Formula & Space group & Case & Functional & Remark & Result & measured \\
\hline
ordered Cd$_{0.75}$Zn$_{0.25}$Se & P$\bar{4}$3m & - & PBEsol & - & a-axis length 5.972 Å; calculated density 5.602 g cm⁻³; mean nearest-neighbour distance 2.524 Å & - \\
AgAsO$_{2}$ & C2 & +1.5% uniaxial strain parallel to [001] & HSE06@PBE & - & theoretical band gap 3.6 eV & - \\
rhombohedral chromium triiodide & - & - & rVV10 & - & largest local spin magnetic moment μ$_{spin}$ 2.927 μ_B & ordered moment 3 μB (for Cr, 4 K, neutron powder diffraction) \\
ordered Mg$_{0.25}$Zn$_{0.75}$S & Pm & Pm chemical order, 42% hetero-pairs & PBEsol & - & E − E(Pmn21 ordering) 3.697 meV/atom & - \\
ordered Sc$_{0.5}$In$_{0.5}$N & P3m1 & - & r2SCAN & without LO-TO splitting & maximum zone-center phonon frequency (no LO-TO splitting) 572 cm-1 & - \\
CsPbBrCl$_{2}$ & P4/mmm & +2.25% uniaxial strain parallel to [001] & PBE & - & strain energy per atom 2.283 meV/atom; uniaxial tensile stress (negative in compression) 0.846 GPa; direction-averaged hole mass m$_{h}$ (harmonic mean) 0.203 m_0 & - \\
Ag$_{6}$STeI$_{2}$ & C2 & - & PBE & - & volume per atom 27 Å³/atom & - \\
Co$_{3}$NiSiGe & P3m1 & - & LDA & - & magnetic moment 0.1 Bohr magnetons per atom & - \\